{"compound": "Rb2MgZnF6", "space_group": "P4/mmm", "method": "HSE", "theoretical widest gap in the density of states around EF [eV]": 7.594, "theoretical E_LUMO − E_HOMO [eV]": 7.594}
{"compound": "magnesium metasilicate post-perovskite", "space_group": "Cmcm", "system": "rhenium-for-magnesium substitution (Re_Mg), doped with 16.7% rhenium", "method": "HSE", "theoretical widest gap in the density of states around EF [eV]": 2.866, "theoretical E_LUMO − E_HOMO [eV]": 2.216, "total spin moment ms of the cell [μB]": 1, "highest spin magnetic moment among all atomic sites [μB]": 0.605, "measured": "undoped MgSiO3 (enstatite, Pbca): band gap 8.8 eV (300 K, normal-incidence specular reflectance)"}
{"compound": "Sc4GaAl2N7", "space_group": "Cm", "system": "neutral vacant nitrogen site (Va_N) (site 3 of 7), supercell size: 28 atoms", "method": "r²SCAN", "theoretical widest gap in the density of states around EF [eV]": 0.271, "theoretical E_LUMO − E_HOMO [eV]": 0.000}
{"compound": "Sn3Ge3Se5Te", "space_group": "Cm", "system": "Sb substituting for Ge (next to 5 Se and 1 Te), 16.7% Sb", "method": "HSE", "theoretical widest gap in the density of states around EF [eV]": 0.220, "theoretical E_LUMO − E_HOMO [eV]": 0.000}
{"compound": "Cs2KIrBr6", "space_group": "Fm-3m", "system": "arsenic-for-iridium substitution (As_Ir), 1 in every 4 substituted", "method": "HSE", "theoretical widest gap in the density of states around EF [eV]": 3.026, "theoretical E_LUMO − E_HOMO [eV]": 3.026}
{"compound": "HfZr3S7Se", "space_group": "P3m1", "system": "neutral S vacancy (site 1 of 7), 36-atom cell", "method": "r²SCAN+D3(BJ)", "remark": "doubtful: the moment doesn't fit the electron count, so bands are partly filled on this k-mesh", "theoretical widest gap in the density of states around EF [eV]": 0.300, "theoretical E_LUMO − E_HOMO [eV]": 0.000}
{"compound": "NiBi2PtO6", "space_group": "R3", "method": "DD-r²SCANH", "theoretical widest gap in the density of states around EF [eV]": 2.154, "theoretical E_LUMO − E_HOMO [eV]": 2.154, "highest spin magnetic moment among all atomic sites [μB]": 1.698}
{"compound": "K2YSbTe4", "space_group": "P2/m", "system": "neutral Y vacancy, 32-atom cell", "method": "sX-LDA", "theoretical widest gap in the density of states around EF [eV]": 1.236, "theoretical E_LUMO − E_HOMO [eV]": 0.000, "highest spin magnetic moment among all atomic sites [μB]": 0.297}
{"compound": "Sc2Bi3SbTe9", "space_group": "P1", "system": "neutral antimony-on-bismuth antisite defect (Sb_Bi) (site 3 of 3), supercell size: 30 atoms", "method": "r²SCANh", "theoretical widest gap in the density of states around EF [eV]": 1.376, "theoretical E_LUMO − E_HOMO [eV]": 1.376}
{"compound": "Hf2ZrS4Se2", "system": "Sc substituting for Zr in a sheet, 1 in 4", "method": "GGA-PBEsol", "theoretical widest gap in the density of states around EF [eV]": 0.821, "theoretical E_LUMO − E_HOMO [eV]": 0.000}
{"compound": "Rb2K4SbBi", "space_group": "P-6m2", "method": "HSE", "theoretical widest gap in the density of states around EF [eV]": 0.483, "theoretical E_LUMO − E_HOMO [eV]": 0.483}
{"compound": "ZrSeTe", "system": "neutral Te-on-Se antisite in a sheet, 48-atom cell", "method": "HSE", "theoretical widest gap in the density of states around EF [eV]": 0.386, "theoretical E_LUMO − E_HOMO [eV]": 0.386}
{"compound": "Ag2CrGaF8", "space_group": "Cmmm", "system": "neutral vacant fluorine site (Va_F) (next to 1 Ga), supercell size: 24 atoms", "method": "HSE", "remark": "doubtful: the moment doesn't fit the electron count, so bands are partly filled on this k-mesh", "theoretical widest gap in the density of states around EF [eV]": 2.563, "theoretical E_LUMO − E_HOMO [eV]": 0.000, "total spin moment ms of the cell [μB]": 6, "highest spin magnetic moment among all atomic sites [μB]": 2.556}
{"compound": "ordered BeS0.5Se0.5", "space_group": "P-4m2", "system": "arsenic-for-sulfur substitution (As_S), doped with 25% arsenic", "method": "GGA-PBEsol", "theoretical widest gap in the density of states around EF [eV]": 1.354, "theoretical E_LUMO − E_HOMO [eV]": 0.000}
{"compound": "chalcopyrite zinc tin phosphide", "method": "HSE12s+SOC", "theoretical widest gap in the density of states around EF [eV]": 1.750, "theoretical E_LUMO − E_HOMO [eV]": 1.750, "measured": "band gap 1.45 eV (chalcopyrite)"}
{"compound": "MgGa2Te4", "space_group": "I-4", "system": "cadmium-for-magnesium substitution (Cd_Mg), 1 in every 5 substituted", "method": "TM", "theoretical widest gap in the density of states around EF [eV]": 1.641, "theoretical E_LUMO − E_HOMO [eV]": 1.641}
{"compound": "Ca2Rh3AgO8", "space_group": "R3m", "system": "neutral vacant calcium site (Va_Ca) (6-fold site), supercell size: 56 atoms", "method": "HSE12s", "remark": "doubtful: the k-mesh, or the interpolation on it, may be too coarse", "theoretical widest gap in the density of states around EF [eV]": 0.843, "theoretical E_LUMO − E_HOMO [eV]": 0.843}
{"compound": "BaO8Cl2", "space_group": "Fddd", "method": "HSE12s", "theoretical widest gap in the density of states around EF [eV]": 8.496, "theoretical E_LUMO − E_HOMO [eV]": 8.496}
{"compound": "Zn6S5Te", "space_group": "R3", "system": "neutral Zn vacancy (site 2 of 4), 24-atom cell", "method": "HSE", "remark": "doubtful: a missing or small moment may come from starting with too little spin, or none", "theoretical widest gap in the density of states around EF [eV]": 2.514}
{"compound": "β-GaS", "space_group": "P63/mmc", "system": "Si substituting for S, 1 in 16", "method": "DFT-LDA", "theoretical widest gap in the density of states around EF [eV]": 0.340, "theoretical E_LUMO − E_HOMO [eV]": 0.163, "measured": "undoped GaS (P63/mmc): band gap 2.5 eV"}
{"compound": "ordered Mg0.125Cd0.875Te", "space_group": "I-42m", "method": "HSE", "theoretical widest gap in the density of states around EF [eV]": 1.720, "theoretical E_LUMO − E_HOMO [eV]": 1.720}
{"compound": "ordered ZnSe0.5Te0.5", "space_group": "P3m1", "system": "bismuth-for-tellurium substitution (Bi_Te) (site 4 of 4), 1 in every 12 substituted", "method": "HSE", "remark": "doubtful", "theoretical widest gap in the density of states around EF [eV]": 0.774, "total spin moment ms of the cell [μB]": 0.000, "highest spin magnetic moment among all atomic sites [μB]": 0.000, "measured": "undoped ZnSe0.5Te0.5 (alloy, F-43m): band gap 2.3 eV"}
{"compound": "Al8P7As", "space_group": "Amm2", "method": "DSH", "theoretical widest gap in the density of states around EF [eV]": 2.391, "theoretical E_LUMO − E_HOMO [eV]": 2.391}
{"compound": "rubidium hydrosulfide (RbHS)", "space_group": "Cmcm", "method": "LAK", "theoretical widest gap in the density of states around EF [eV]": 3.601, "theoretical E_LUMO − E_HOMO [eV]": 3.601}
{"compound": "KNaHg2Br6", "space_group": "R-3", "system": "neutral vacant mercury site (Va_Hg), supercell size: 40 atoms", "method": "MS2", "theoretical widest gap in the density of states around EF [eV]": 2.288, "theoretical E_LUMO − E_HOMO [eV]": 0.000}
{"compound": "chalcopyrite copper indium sulfide", "space_group": "I-42d", "system": "hafnium-for-copper substitution (Hf_Cu), 1 in every 8 substituted", "method": "GAM", "theoretical widest gap in the density of states around EF [eV]": 0.295, "theoretical E_LUMO − E_HOMO [eV]": 0.000, "measured": "undoped CuInS2 (chalcopyrite, I-42d): band gap 1.53 eV (300 K)"}
{"compound": "Y2H2ClI3", "space_group": "P3m1", "system": "neutral chlorine-on-iodine antisite defect (Cl_I) (site 3 of 3), supercell size: 32 atoms", "method": "HSE06+D3", "theoretical widest gap in the density of states around EF [eV]": 4.014, "theoretical E_LUMO − E_HOMO [eV]": 4.014}
{"compound": "Ti5Pt3Ni2Ge5", "space_group": "C2", "system": "phosphorus-for-germanium substitution (P_Ge) (site 1 of 3), 1 in every 10 substituted", "method": "HSE", "theoretical widest gap in the density of states around EF [eV]": 0.905, "theoretical E_LUMO − E_HOMO [eV]": 0.000}
{"compound": "In6Al2P5As3", "space_group": "P1", "system": "N substituting for P (site 3 of 5), 1 in 10", "method": "HSE", "theoretical widest gap in the density of states around EF [eV]": 0.965, "theoretical E_LUMO − E_HOMO [eV]": 0.965}
{"compound": "BeCd3Te4", "space_group": "I-42m", "method": "r²SCANh", "theoretical widest gap in the density of states around EF [eV]": 2.189, "theoretical E_LUMO − E_HOMO [eV]": 2.189}
{"compound": "InTaO4", "space_group": "Pnc2", "system": "neutral O interstitial, 24-atom cell", "method": "HSE", "theoretical widest gap in the density of states around EF [eV]": 4.870, "theoretical E_LUMO − E_HOMO [eV]": 4.870}
{"compound": "ilmenite-type ZnSnO3", "space_group": "R-3", "method": "vdW-DF-C09", "theoretical widest gap in the density of states around EF [eV]": 1.540, "theoretical E_LUMO − E_HOMO [eV]": 1.540, "measured": "optical gap 3.7 eV (at an unstated temperature, by optical absorption)"}